DFT results

The (100) face of tetragonal In (space group I4/mmm, no. 139) (d_slab = 13.4 Å) was studied in DFT-PBEsol, where its work function φ equals 4.00 eV. When In (I4/mmm) is measured, the work function is 4.12 eV. Within DFT-PBE, Ca2CrReO6 (space group Fm-3m) (remark: doubtful) is found to have a ρ of 5.918 g/cc, a mean nearest-neighbor separation of 2.093 Å, a unit cell dimension a of 7.747 Å and an average distance from Ca to its 12 nearest neighbors of 2.739 Å. A neutral Ti vacancy (V_{Ti}) in trigonal ZrTiS4 (space group P-3m1, no. 164) (supercell of 24 atoms) was studied in DFT (LDA) (remark: doubtful: the moment doesn't fit the electron count, so bands are partly filled on this k-mesh), where its net spin magnetisation per cell equals 0.957 μ_B and its largest local spin magnetic moment μ_spin equals 0.086 μ_B. Within PET-MAD-S 1.6 (machine-learned potential), orthorhombic K4SbP2 (space group Cmcm, no. 63) is found to have an aggregate shear-wave velocity VS of 2.199 km/s and a θD from elastic constants of 226.8 K. Within DFT-PBEsol, the (110) face of tetragonal Ti2VC2N (space group I4mm, no. 107) (d_slab = 4.2 Å) is found to have a work function φ of 3.53 eV. Within DFT (LDA), monoclinic Sb4S3Te3 (space group Cm, no. 8) (remark: doubtful: it includes the strain energy of another functional's geometry) is found to have an E_form of 0.01 eV atom⁻¹. rhombohedral MgZnSe2 (space group R3m, no. 160) was studied in DFT-PBEsol, where its calculated largest energy gap near the Fermi level equals 1.429 eV and its calculated gap between the highest occupied and lowest unoccupied levels equals 1.429 eV. Within DFT-PBEsol, the (001) surface of AgAs2 (space group Pnnm) (6.8 Å film) is found to have a density of states within about 0.2 eV of the Fermi energy of 0.315 states/eV per atom. The (110) face of tetragonal YSc4N5 (space group I4/mmm, no. 139) (d_slab = 4.6 Å) was studied in DFT-PBEsol, where its conduction band minimum below the vacuum level equals 2.79 eV. The (010) face of orthorhombic SnSiO4 (space group Cmmm, no. 65) (d_slab = 13.0 Å) was studied in PBEsol+D3, where its ionization potential equals 7.33 eV. Within PBE+D4, the (11-20) surface of CuSi2P3 (space group P3m1) (3.7 Å film) (remark: doubtful: it includes the strain energy of another functional's geometry) is found to have a specific surface energy of 0.70 J m-2. Suzuki phase Na6CdCl8 was studied in DFT-PBE, where its bulk elastic modulus equals 20 GPa. A 2D sheet of monoclinic SnGeSe2 (space group P21/m, no. 11) (1L) was studied in PBE0@PBE, where its conduction band minimum below the vacuum level equals 3.50 eV. Within DFT-PBE, the (001) face of tetragonal VF2 (space group P42/mnm, no. 136) (d_slab = 6.6 Å) is found to have a magnetic moment of 1.00 μB/atom. Within DFT (LDA), Ag3AsO4 (space group P-43n) is found to have a density of states within about 0.4 eV of the Fermi energy of 0.300 states/eV per atom. Si substituting for Al (next to 6 Al and 6 Nb) in TiNbAlC (space group P-6m2) (1 in 8) was studied in PET-OMAD-S (machine-learned potential), where its substitution energy E_sub equals -0.22 eV. The (110) face of zinc-blende BP (space group F-43m, no. 216) (d_slab = 12.8 Å) was studied in DFT (LDA), where its specific surface energy equals 2.41 J m-2. The (11-20) face of trigonal CuInO2 (space group P3m1, no. 156) (d_slab = 6.9 Å) was studied in DFT-PBEsol, where its mean nearest-neighbor separation equals 1.967 Å, its height difference between the highest and lowest nuclei in the film equals 5.470 Å and its smallest interatomic separation equals 1.843 Å. Within DFT-PBEsol, a 2D sheet of HfZr3Se4Te4 (remark: doubtful) is found to have a work function φ of 4.96 eV. Within WC, triclinic HfTiV2O8 (space group P1, no. 1) (remark: doubtful) is found to have an E_form of -2.95 eV atom⁻¹. Within DFT-PBEsol, a thin film exposing the (111) face of TiCo3 (approximately 8 Å thick) is found to have a work function φ of 4.93 eV. cubic CsScBr3 (space group Pm-3m, no. 221) was studied in DFT-PBEsol, where its average volume per atom equals 30.7 Å^3/atom. The (11-20) face of rhombohedral Al2PSb (space group R3m, no. 160) (d_slab = 12.4 Å) was studied in DFT-PBE, where its specific surface energy equals 0.51 J m-2. Within DFT-PBEsol, the (11-20) face of rhombohedral PtAu (space group R-3m, no. 166) (d_slab = 4.2 Å) is found to have a calculated energy band gap of 0.00 eV. Experimentally, bulk Au0.5Pt0.5 (alloy) has a band gap of 0 eV (metallic, no gap). cubic Na3LiO2 (space group Pn-3m, no. 224) was studied in PBEsol+D3(BJ), where its E_form equals -1.40 eV atom⁻¹. Within rSCAN, monoclinic Co5Cu (space group Cm, no. 8) is found to have a density of states within about 0.4 eV of the Fermi energy of 0.865 states/eV per atom, a degree of spin polarisation around EF of -68.46 % and a largest local spin magnetic moment μ_spin of 1.870 μ_B. Within PBE+D3(BJ), a 2D sheet of rhombohedral Bi2Te3 (space group R-3m, no. 166) (2-layer) is found to have a cleavage energy of 0.46 J m-2. monoclinic In2Al3As5 (space group Cm, no. 8) was studied in DFT-r2SCAN, where its unit cell dimension a equals 7.157 Å, its b-axis lattice constant equals 4.132 Å and its c equals 17.09 Å. WTeO6 (space group R-3) (under +1% of biaxial strain in the (0001) plane (on the ordered crystal's own axes)) was studied in r2SCAN+rVV10, where its calculated largest energy gap near the Fermi level equals 1.920 eV and its calculated gap between the highest occupied and lowest unoccupied levels equals 1.920 eV. Within DFT-PBEsol, a substitutional In impurity at the Cu site (In_{Cu}) in tetragonal Ba2LaCu2TaO8 (space group P4/mmm, no. 123) (1/4 substitution) is found to have a substitution energy E_sub of -1.17 eV. A 2D sheet of rhombohedral Zr2TiS3Se3 (space group R3, no. 146) (2-layer) was studied in PBE+D3(BJ), where its conduction band minimum below the vacuum level equals 5.39 eV. Within DFT-PBE, rhombohedral MgZnO2 (space group R3m, no. 160) is found to have an E_form of -2.04 eV atom⁻¹.